Computed values

tetragonal SrTiCu intermetallic (P4/nmm) by r2SCAN -> maximum local moment m_max 1.09 μB, Js 0.00 T, magnitude of the spin polarisation of the Fermi-level density of states 0.00 %, energetic preference for ferromagnetism over the lowest-lying alternative ordering -30 meV per magnetic atom
triclinic bismuth molybdenum oxide (BiMoO3) (P1) by r2SCAN+rVV10 (remark: the magnetic order is undecided) -> maximum local moment m_max 0.25 μB, Js 0.01 T, magnitude of the spin polarisation of the Fermi-level density of states 11 %, energetic preference for ferromagnetism over the lowest-lying alternative ordering -1 meV per magnetic atom
Mn2Zn (I4/mmm) by r2SCAN -> maximum local moment m_max 3.72 μB, Js 0.00 T, magnitude of the spin polarisation of the Fermi-level density of states 0.00 %, energetic preference for ferromagnetism over the lowest-lying alternative ordering -99.6 meV per magnetic atom
In2CrO3 (P1) by r2SCAN+U (remark: the magnetic order is undecided) -> maximum local moment m_max 2.74 μB, Js 0.08 T, magnitude of the spin polarisation of the Fermi-level density of states 18 %, energetic preference for ferromagnetism over the lowest-lying alternative ordering -14 meV per magnetic atom
Co5Ga8 (Pm-3m) by r2SCAN (remark: the magnetic order is undecided) -> maximum local moment m_max 1.02 μB, Js 0.07 T, magnitude of the spin polarisation of the Fermi-level density of states 8 %
monoclinic copper iron hafnium oxide (CuFeHf2O6) (Pc) by r2SCAN+U -> maximum local moment m_max 3.84 μB, Js 0.00 T, magnitude of the spin polarisation of the Fermi-level density of states 0.00 %, energetic preference for ferromagnetism over the lowest-lying alternative ordering -107 meV per magnetic atom
monoclinic titanium zinc silicide (Ti2Zn3Si) (C2/c) by r2SCAN (remark: the magnetic order is undecided) -> maximum local moment m_max 0.07 μB, Js 0.02 T, magnitude of the spin polarisation of the Fermi-level density of states 21 %, energetic preference for ferromagnetism over the lowest-lying alternative ordering 1 meV per magnetic atom
rhombohedral sodium osmium oxide (NaOsO3) (R-3) by HSE06 -> maximum local moment m_max 1.34 μB, Js 0.00 T, energetic preference for ferromagnetism over the lowest-lying alternative ordering -167 meV per magnetic atom [lab value: NaOsO3 (perovskite, Pnma): ordered moment = 1 μB (for Os)]
Mo2CoAs3 (P-6m2) by r2SCAN+rVV10 (remark: the magnetic order is undecided) -> maximum local moment m_max 0.24 μB, Js 0.00 T, magnitude of the spin polarisation of the Fermi-level density of states 0.00 %, energetic preference for ferromagnetism over the lowest-lying alternative ordering -1 meV per magnetic atom
orthorhombic CoSr2O3Cl (Cmme) by r2SCAN+U+rVV10 -> maximum local moment m_max 2.84 μB, Js 0.00 T, energetic preference for ferromagnetism over the lowest-lying alternative ordering -163 meV per magnetic atom [lab value: CoSr2O3Cl (P4/nmm): ordered moment = 2.82 μB (for Co, 3 K, neutron powder diffraction)]
NbRuWTe6 (Cm) by r2SCAN+rVV10 -> maximum local moment m_max 0.41 μB, Js 0.00 T, energetic preference for ferromagnetism over the lowest-lying alternative ordering -33 meV per magnetic atom
monoclinic gadolinium scandium oxide (GdSc3O6) (P2_1/c) by r2SCAN (remark: the magnetic order is undecided) -> maximum local moment m_max 6.86 μB
tetragonal lanthanum chromium nitride (LaCr4N4) (I4/m) by r2SCAN -> maximum local moment m_max 2.08 μB, Js 0.00 T, magnitude of the spin polarisation of the Fermi-level density of states 0.00 %, energetic preference for ferromagnetism over the lowest-lying alternative ordering -232.3 meV per magnetic atom
MnSb2 (Pa-3) by r2SCAN -> maximum local moment m_max 3.59 μB, Js 0.49 T, magnitude of the spin polarisation of the Fermi-level density of states 31 %, energetic preference for ferromagnetism over the lowest-lying alternative ordering 22.7 meV per magnetic atom [lab value: MnSb2 (Pnnm): ordered moment = 2.7 μB (for Mn, 4 K, powder neutron diffraction)]
rhombohedral manganese iron oxide (MnFeO3) (R3) by r2SCAN -> maximum local moment m_max 3.84 μB, Js 0.24 T, energetic preference for ferromagnetism over the lowest-lying alternative ordering -224 meV per magnetic atom
rhombohedral magnesium tin vanadium oxide (MgSn2VO6) (R-3) by r2SCAN+U -> maximum local moment m_max 2.23 μB, Js 0.00 T, energetic preference for ferromagnetism over the lowest-lying alternative ordering -110 meV per magnetic atom
Na3FeF6 (P21/c) by r2SCAN (remark: the magnetic order is undecided) -> maximum local moment m_max 4.03 μB, Js 0.00 T, energetic preference for ferromagnetism over the lowest-lying alternative ordering 0.0 meV per magnetic atom
triclinic TiCaP2O6 (P-1) by r2SCAN+U -> maximum local moment m_max 0.73 μB, Js 0.00 T, energetic preference for ferromagnetism over the lowest-lying alternative ordering -5 meV per magnetic atom
Cr2Cu5Ga3 (P4/mmm) by r2SCAN -> maximum local moment m_max 3.30 μB, Js 0.00 T, magnitude of the spin polarisation of the Fermi-level density of states 0.00 %, energetic preference for ferromagnetism over the lowest-lying alternative ordering -171 meV per magnetic atom
trigonal tetrairon nitride (P312) by PBEsol -> maximum local moment m_max 1.95 μB, Js 1.80 T, magnitude of the spin polarisation of the Fermi-level density of states 27 %, energetic preference for ferromagnetism over the lowest-lying alternative ordering 45 meV per magnetic atom [lab value: Fe4N (fcc, Pm-3m): ordered moment = 2.98 μB (for Fe, 300 K, one of two Fe sublattices); Fe4N (γ′, antiperovskite, Pm-3m): saturation magnetisation = 1.81 T (298 K)]
orthorhombic Mn3Pd intermetallic (Immm) by r2SCAN -> maximum local moment m_max 3.93 μB, Js 0.00 T, magnitude of the spin polarisation of the Fermi-level density of states 0.00 %, energetic preference for ferromagnetism over the lowest-lying alternative ordering -284 meV per magnetic atom
tetragonal NiCo2FeSr2P4 (P-4m2) by r2SCAN -> maximum local moment m_max 2.24 μB, Js 0.00 T, magnitude of the spin polarisation of the Fermi-level density of states 0.00 %, energetic preference for ferromagnetism over the lowest-lying alternative ordering -87 meV per magnetic atom
monoclinic manganese nickel silicide (Mn3NiSi4) (P2_1) by r2SCAN -> maximum local moment m_max 2.11 μB, Js 0.00 T, magnitude of the spin polarisation of the Fermi-level density of states 0.00 %, energetic preference for ferromagnetism over the lowest-lying alternative ordering -10.8 meV per magnetic atom
Co6InN3 (Cmcm) by r2SCAN (remark: the magnetic order is undecided) -> maximum local moment m_max 2.06 μB, Js 0.73 T, magnitude of the spin polarisation of the Fermi-level density of states 65 %, energetic preference for ferromagnetism over the lowest-lying alternative ordering 0.0 meV per magnetic atom